- CdP4 (cadmium tetraphosphide) in P2_1/c: DFT (PBEsol) ρ_calc 3.91 g/cm³, decomposition energy (negative if stable) -7 meV per atom [measured: density 3.9 g/cm³ (monoclinic)]
- SnAu2BaSe4 in I222: hybrid DFT (HSE06) computed band gap E_g 1.61 eV
- Ta2Hf3Ge3 in P6_3/mcm: DFT (r2SCAN) (remark: −2.61 eV on another face) adsorption energy E_ads of F at the r2SCAN level -2.996 eV
- β-FeP4 in C2/c: first-order quasi-harmonic phonons in HSE06 (with r2SCAN's k-mesh correction) quasi-harmonic atomic volume at 300 K (HSE06) 14.48 Å³/atom, fraction of the positive contribution to thermal expansion canceled by modes with negative Grüneisen parameters at 300 K (HSE06) 0.00 % [measured: volume 14.55 Å³/atom (diffraction)]
- MgB in R-3m: r2SCAN+rVV10 volume per atom 12.6 Å³/atom
- Al7TlTe16O44 in P1: DFT (r2SCAN) volume per atom 14.8 Å³/atom
- CsPaO3 in Pm-3m: hybrid DFT (HSE06) computed minimum direct band gap 4.95 eV
- AlMg2AgS4 in I-42m, neutral missing sulfur atom (V_{S}): r2SCAN+rVV10 vacancy-induced Δμ_tot 0.00 Bohr magnetons
- Fe2YBaO5 in Pmma: hybrid DFT (HSE06) net spin moment 0.00 μB per atom
- Li4AlTiSi2O12P in Cc: DFT (r2SCAN) ρ_calc 2.90 g/cm³, decomposition energy (negative if stable) 100 meV per atom, E_coh per atom 5.73 eV per atom
- Pd in Fm-3m: DFT (r2SCAN) computed band gap E_g 0.00 eV [measured: band gap 0 eV (a metal, no gap)]
- HfO2 (hafnium oxide) in Pca2_1, (2 1 0) surface plane: HSE06, as a correction to r2SCAN (remark: about 0.8 eV more on a face of like energy) HSE06 electron affinity 1.65 eV, HSE06 depth of the valence band maximum below the vacuum level 7.74 eV [measured: HfO2 (phase not stated): electron affinity 2.5 eV]